Simulation summary

[AM05] CuPt7 (Fm-3m): volume = 14.5 Å³ per atom [measured: volume 14.77 Å³/atom (diffraction)]
[DFT (PBEsol)] rock-salt LaTe (Fm-3m): volume = 32.6 Å³ per atom [measured: volume 33.11 Å³/atom (diffraction)]
[rev-vdW-DF2] Ga2TeSe (P6_3mc): volume = 27.9 Å³ per atom
[DFT (r2SCAN)] alpha2-Ti3Ga, biaxially strained by -1.5% in the (0001) plane: volume = 15.8 Å³ per atom [measured: unstrained Ti3Ga (P63/mmc): volume 16.54 Å³/atom (diffraction)]
[PET-MAD-S 1.6 (machine-learned potential)] Mg3Cu5 (C222), under uniaxial strain of +1% in the [001] direction: volume = 14.1 Å³ per atom
[DFT (PBE)] InGa3Al2N6 (Cm): volume = 12.0 Å³ per atom
[revPBE] rhombohedral B4C (R-3m): volume = 7.6 Å³ per atom
[SCAN] 2H-SiGe: volume = 21.1 Å³ per atom
[PET-OMat-S (machine-learned potential)] rutile TiO2 (P4_2/mnm), biaxially strained by +1.2% in the (001) plane: volume = 10.9 Å³ per atom [measured: unstrained TiO2 (P42/mnm): volume 10.38 Å³/atom (diffraction)]
[SCAN] cubic LaAlO3 (Pm-3m), under uniaxial strain of -0.8% in the [111] direction: volume = 10.8 Å³ per atom [measured: unstrained LaAlO3 (Pm-3m): volume 11.11 Å³/atom (diffraction)]
[DFT (PBEsol)] Pt2Mo-type VNi2 (Immm), under uniaxial strain of -2% in the [010] direction: volume = 10.9 Å³ per atom [measured: unstrained VNi2 (Immm): volume 11.57 Å³/atom (diffraction)]
[PET-OMAD-S (machine-learned potential)] In3GaAs2Sb2 (P-4m2), +0.75% biaxial strain in the (001) plane: volume = 30.1 Å³ per atom
[DFT (PBEsol)] Ca3CrReSe7 (I4mm): volume = 24.0 Å³ per atom
[DFT (PBE)] LiFe6SnGe3 (R3m): volume = 13.7 Å³ per atom
[DFT (PBEsol)] MnFeF4 (Cmmm): volume = 12.4 Å³ per atom
[PET-OMat-S (machine-learned potential)] wurtzite CuCl (P6_3mc), biaxially strained by +3% in the (0001) plane: volume = 20.3 Å³ per atom [measured: unstrained CuCl (P63mc): volume 21.25 Å³/atom (diffraction)]
[DFT (r2SCAN)] rock-salt TiN (Fm-3m): volume = 9.5 Å³ per atom [measured: volume 9.49 Å³/atom (diffraction)]
[DFT (PBEsol)] Zn3S2Se (P3m1): volume = 20.3 Å³ per atom
[PET-MAD-S 1.6 (machine-learned potential)] BeCd2HgTe4 (Pm), biaxially strained by +0.75% in the (010) plane: volume = 31.9 Å³ per atom
[DFT (PBEsol)] IrWO4 (Cmmm), 5 GPa: volume = 10.7 Å³ per atom
[DFT (PBE)] Cs2TlBiBr6 (I4/mmm): volume = 44.2 Å³ per atom
[rigid-ion Morse (force field)] BaSrTi2O6 (Cm), +1.6% biaxial strain in the (010) plane (remark: doubtful): volume = 12.7 Å³ per atom
[DFT (PBEsol)] Ti3ScN (Pm-3m), at 1.5 GPa: volume = 14.7 Å³ per atom
[PBE+U] MgTi2CrO6 (P1): volume = 10.8 Å³ per atom
[DFT (PBEsol)] hexagonal MoP, 10 GPa: volume = 13.6 Å³ per atom [measured: MoP (P-6m2) at ambient pressure: volume 14.35 Å³/atom (diffraction)]
[revPBE] tetragonal WSi2 (I4/mmm), -0.5% biaxial strain in the (100) plane: volume = 13.7 Å³ per atom [measured: unstrained WSi2 (I4/mmm): volume 13.48 Å³/atom (diffraction)]
[MACE-MPA-0 (machine-learned potential)] antiperovskite Fe3NiN, 6 GPa: volume = 10.2 Å³ per atom
[SevenNet-l3i5 (machine-learned potential)] Sr2Cu5Cd5 (P-6m2): volume = 21.2 Å³ per atom
[PET-OMat-S (machine-learned potential)] Na4SeSO8 (F222), under uniaxial strain of -2.4% in the [100] direction: volume = 13.8 Å³ per atom
[SevenNet-0 (machine-learned potential)] γ-Nb4N3 (I4/mmm), biaxially strained by +1% in the (001) plane: volume = 12.4 Å³ per atom
[PET-MAD-S 1.6 (machine-learned potential)] CoB (Pnma), at 2.5 GPa: volume = 7.5 Å³ per atom [measured: CoB (Pnma) at ambient pressure: volume 7.86 Å³/atom (diffraction)]
[PET-MAD-S 1.6 (machine-learned potential)] YScAlN3 (P3m1): volume = 11.4 Å³ per atom